[r2SCAN] cerium rhodium aluminum silicide CeRhAl₄Si₂ (P4/mmm, no. 123): maximum integrated spin magnetization within an atomic sphere = 0.92 μ_B; vs lab value: ordered moment = 1.14 μB (tetragonal KCu4S3 type, for Ce, 3.2 K, neutron powder diffraction)
[r2SCAN] intermetallic Sr₃Mg₉Zn₂ (Immm, no. 71): unscreened plasma frequency = 4.03 eV, vF,rms = 5.73 ×10⁵ m/s, ρ·λ = 18.6 ×10⁻¹⁶ Ω m², minimum plasma frequency = 3.58 eV, Drude plasma energy (maximum over directions) = 4.44 eV, product of bulk resistivity and mean free path (ρ0λ) along the optimal axis = 15.9 ×10⁻¹⁶ Ω m²
[r2SCAN+U] K2NiF4-type Pr₂NiO₄: electric field gradient Vzz at Ni = 11.3 ×10²¹ V/m², EFG asymmetry parameter η at the Ni site = 0.00, size of the Ni NMR quadrupolar coupling CQ = 44.2 MHz, highest pure quadrupole resonance frequency of nickel = 22.1 MHz
[r2SCAN+rVV10] C₁₈H₁₆BrS₈ (P1̄, no. 2): formation energy from the elements = 0.06 eV atom⁻¹